Calculated properties

L12 TiIr3 (Pm-3m) | DFT-HSE06 | near-Fermi-level density of states (DOS, window half-width ≈ 0.2 eV): 0.486 states/eV per atom | avg. Fermi velocity vF: 5.750 10⁵ m/s
NbWTi₂Si₄ (No. 25) | PET-MAD-S 1.6 (machine-learned potential) (remark: without LO-TO splitting) | highest optical phonon frequency at Γ: 415 1/cm
Mg₃BeSeTe₃ (No. 25) | PET-OMAD-S (machine-learned potential) | formation energy per atom: -0.78 eV/atom
Y₂ScN₂ (No. 8) | BLYP | near-Fermi-level density of states (DOS, window half-width ≈ 0.4 eV): 0.446 states/eV per atom
Hf₂Nb₂In (No. 139) | OFR2 | near-Fermi-level density of states (DOS, window half-width ≈ 0.2 eV): 0.870 states/eV per atom
ZrNi₂Si₂ (No. 139) | DFT-HSE06 | formation energy per atom: -0.88 eV/atom
MgY₂Ag (No. 123) | DFT-HSE06 | min. optical phonon freq. at Γ (imag. as negative): 87.94 1/cm
LiSn₂I₅ (No. 5), +2% uniaxial strain along [100] | mBEEF | uniaxial stress (+ tensile, − compressive): 0.207 GPa
NaCdI₃ (No. 12) | r²SCAN+D3(BJ) | formation energy per atom: -1.19 eV/atom
L12 Pt₃In, +2.25% uniaxial strain along [111], other dimensions held | optB88-vdW | min. optical phonon freq. at Γ (imag. as negative): 82.73 1/cm
Ga₂Ge₂O₇ (No. 12), on the lattice of Sc2Ge2O7 | WC | calculated band gap: 1.59 eV
Na₃Ag₂AuF₆ (No. 12) | DFT-r2SCAN | cell parameter a: 5.616 Å | cell parameter along the b axis: 9.709 Å | lattice parameter c: 6.820 Å | density: 5.525 g cm⁻³ | average distance from each atom to its closest neighbor: 2.090 Å | conventional-cell β: 105.7 deg
ZnSnSb2 (I-42d) | DFT-r2SCAN | density: 5.626 g cm⁻³ | average distance from each atom to its closest neighbor: 2.693 Å | cell parameter a: 6.311 Å | lattice parameter c: 12.67 Å | mean interatomic distance between antimony and its 4 nearest neighbouring atoms: 2.740 Å [measured: density 5.752 g/cm³ (chalcopyrite, X-ray), a = 6.284, c = 12.556 Å (295 K, powder XRD)]
Zr₂Ti₃VO₂ (No. 44), -3.6% uniaxial strain along [010], other dimensions held | DFT-r2SCAN | min. optical phonon freq. at Γ (imag. as negative): 151.4 1/cm
CdRhNiTl (No. 216) | HISS | calculated band gap: 0.00 eV
BeCuGaS₃ (No. 8) | PBEsol+D3(BJ) (remark: doubtful) | directionally averaged hole effective mass (harmonic mean): 1.013 mₑ
CaTi2Ir2 (I4/mmm) | r²SCAN-L | mean atomic volume: 19.5 Å³/atom
Ta₄N₃ (No. 139) | DFT-r2SCAN (remark: without LO-TO splitting) | highest optical phonon frequency at Γ: 641 1/cm
Ba₂OBrI (No. 12) | r²SCAN+D4 | calculated band gap: 3.82 eV
MnCoZn₄ (No. 123) | DFT-PBEsol | total magnetic moment per atom: 0.42 μB/atom
Sc₂InAlN₄ (No. 65), -3% biaxial strain in the (100) plane, other dimensions held | DFT-PBEsol | strain-induced change in total energy: 34.69 meV atom⁻¹ | average in-plane stress (σxx + σyy)/2 (tensile > 0): -17.95 GPa
Hg4CdSeTe4 (R3m), +1.2% shear strain between [11-20] and [0001] | Stillinger-Weber (force field) | min. optical phonon freq. at Γ (imag. as negative): 23.41 1/cm
InAl4As4Sb (I-4m2), on the lattice of GaAl4As4Sb | DFT-PBEsol | min. optical phonon freq. at Γ (imag. as negative): 48.36 1/cm
Cd₂Be₄S₅Se (No. 160) | DFT-PBEsol | ΘD (elastic): 390.6 K
Sc₃SbBi₂ (No. 164) | OFR2 | near-Fermi-level density of states (DOS, window half-width ≈ 0.2 eV): 0.169 states/eV per atom
CaWO3 (R-3c) | DFT-PBEsol | mean atomic volume: 11.8 Å³/atom
CsK₃Au₂As₂ (No. 6) | DFT-r2SCAN (remark: doubtful) | static k value: 12.2
Mg₃ZnSi₂O₈ (No. 8), +3% uniaxial strain along [001] | DFT-HSE06 | mean atomic volume: 8.9 Å³/atom
NdCuSi (No. 194) | DFT-HSE06 | calculated band gap: 0.00 eV
Cd₂GeSiN₄ (No. 82), on the lattice of Zn2GeSiN4 | DFT-r2SCAN | min. optical phonon freq. at Γ (imag. as negative): 109.1 1/cm | mean high-frequency relative permittivity: 5.254 | orientationally averaged refractive index in the long-wavelength limit: 2.292 | birefringence (ne − no): -0.026
TaPt6Al (P4/mmm) | DFT-PBEsol | min. optical phonon freq. at Γ (imag. as negative): 87.83 1/cm
AgInBr₄ (No. 82), at 3 GPa | PET-MAD-S 1.6 (machine-learned potential) | mean atomic volume: 29.0 Å³/atom